{"formula": "CsFe2As2", "sg": "I4/mmm", "case": "(101) surface, 3.6 Å film", "xc": "DFT-PBEsol", "net moment [μB per atom]": 0.9}
{"formula": "NiPt₂Pd", "sg": "Pmmm", "xc": "WC", "net moment [μB per atom]": 0.4}
{"formula": "D03 AlFe₃(110) surface", "case": "slab thickness = 6.0 Å", "xc": "DFT-r2SCAN", "net moment [μB per atom]": 1.9}
{"formula": "VInSe₄", "sg": "P2/m", "case": "2D sheet, 1 layer thick", "xc": "DFT (LDA)", "net moment [μB per atom]": 0.0}
{"formula": "AgCo₃(100) surface", "sg": "I4/mmm", "case": "slab thickness = 3.7 Å", "xc": "PW91", "net moment [μB per atom]": 1.3}
{"formula": "CoFe₄", "case": "thin film exposing the (100) face, ~11 Å slab cut parallel to the {211} planes of the cubic parent structure", "xc": "DFT-PBEsol", "net moment [μB per atom]": 2.4}
{"formula": "CdCl2-type NiI₂", "sg": "R3̄m", "xc": "rev-vdW-DF2", "remark": "not the ground state", "net moment [μB per atom]": 0.7}
{"formula": "PdCo₄(010) surface", "sg": "Immm", "case": "slab thickness = 7.1 Å", "xc": "DFT-PBE", "net moment [μB per atom]": 1.5}
{"formula": "PtMnTe₂(101̄0) surface", "sg": "P3̄m1", "case": "slab thickness = 7.4 Å", "xc": "DFT-PBE", "net moment [μB per atom]": 1.2}
{"formula": "NiAs-type CrSb", "sg": "P63/mmc", "xc": "DFT-PBEsol", "net moment [μB per atom]": 1.4}
{"formula": "DyNiSb", "sg": "F-43m", "case": "(110) surface, 4.4 Å film", "xc": "DFT-PBEsol", "net moment [μB per atom]": 1.6}
{"formula": "FeRbCl₃", "sg": "P6₃/mmc", "xc": "DFT-HSE06", "net moment [μB per atom]": 0.8}
{"formula": "L10 FeNi(110) surface", "sg": "P4/mmm", "case": "slab thickness = 8.9 Å", "xc": "DFT-PBEsol", "net moment [μB per atom]": 1.7}
{"formula": "L12 NiFe₃(111) surface", "case": "slab thickness = 4.1 Å", "xc": "revPBE", "net moment [μB per atom]": 2.2}
{"formula": "Fe₂As(100) surface", "sg": "P4/nmm", "case": "slab thickness = 8.9 Å", "xc": "DFT-PBEsol", "net moment [μB per atom]": 1.3}
{"formula": "Bi₂MnSe₂Te₂", "sg": "R3̄m", "case": "2D sheet, 1 layer thick", "xc": "PBE+D3(BJ)", "net moment [μB per atom]": 0.7}
{"formula": "FeB-type MnB", "sg": "Pnma", "case": "(001) surface, 6.1 Å film", "xc": "DFT (LDA)", "net moment [μB per atom]": 0.7}
{"formula": "PtNi", "case": "thin film exposing the (110) face, ~12 Å slab cut parallel to the {100} planes of the cubic parent structure", "xc": "DFT-PBE", "net moment [μB per atom]": 0.6}
{"formula": "SnFe₃", "sg": "P6₃/mmc", "experiment": "net moment 1.7 μB/atom (at 2 K, by SQUID magnetometry, on a single crystal)", "xc": "LDA (VWN)", "net moment [μB per atom]": 1.6}
{"formula": "FeCrTe₂", "sg": "Imm2", "xc": "DFT (LDA)", "net moment [μB per atom]": 1.4}
{"formula": "brucite-type H₂FeO₂", "case": "2D sheet, 1 layer thick", "xc": "rev-vdW-DF2", "net moment [μB per atom]": 0.8}
{"formula": "alpha-TiCl₃", "case": "2D sheet, N = 2 layers", "xc": "optB86b-vdW", "net moment [μB per atom]": 0.3}
{"formula": "spinel Cr₂CdSe₄", "sg": "Fd3̄m", "experiment": "saturation moment per atom 0.849 μB (spinel, single crystal, 4.2 K, flux grown)", "xc": "PBEsol+U", "net moment [μB per atom]": 0.9}
{"formula": "NiPtFe₂(110) surface", "sg": "Pmmm", "case": "slab thickness = 4.2 Å", "xc": "DFT (LDA)", "net moment [μB per atom]": 1.8}
{"formula": "ilmenite-type TiNiO₃(0001) surface", "case": "slab thickness = 18.1 Å", "xc": "DFT-r2SCAN", "remark": "not the ground state", "net moment [μB per atom]": 0.4}
{"formula": "NiPtPdCo", "sg": "Pm", "xc": "rVV10", "net moment [μB per atom]": 0.8}
{"formula": "L12 FeNi₃", "experiment": "saturation moment per atom 1.2 μB (Cu3Au type, ordered, approximate)", "xc": "DFT-PBEsol", "net moment [μB per atom]": 1.2}
{"formula": "Fe", "sg": "Im-3m", "experiment": "saturation moment per atom 2.221 μB (extrapolated to 0 K)", "xc": "DFT-PBEsol", "net moment [μB per atom]": 2.1}
{"formula": "Co₁₂IrFe", "sg": "R3̄", "xc": "DFT (LDA)", "net moment [μB per atom]": 1.5}
{"formula": "Cu2Sb-type AlMnGe(100) surface", "case": "slab thickness = 7.7 Å", "xc": "DFT (LDA)", "net moment [μB per atom]": 0.9}
{"formula": "FeCoB2", "sg": "Amm2", "xc": "DFT-PBE", "net moment [μB per atom]": 0.2}
{"formula": "MnCuSrAs₂(100) surface", "sg": "I4̄m2", "case": "slab thickness = 6.0 Å", "xc": "DFT-PBEsol", "net moment [μB per atom]": 0.7}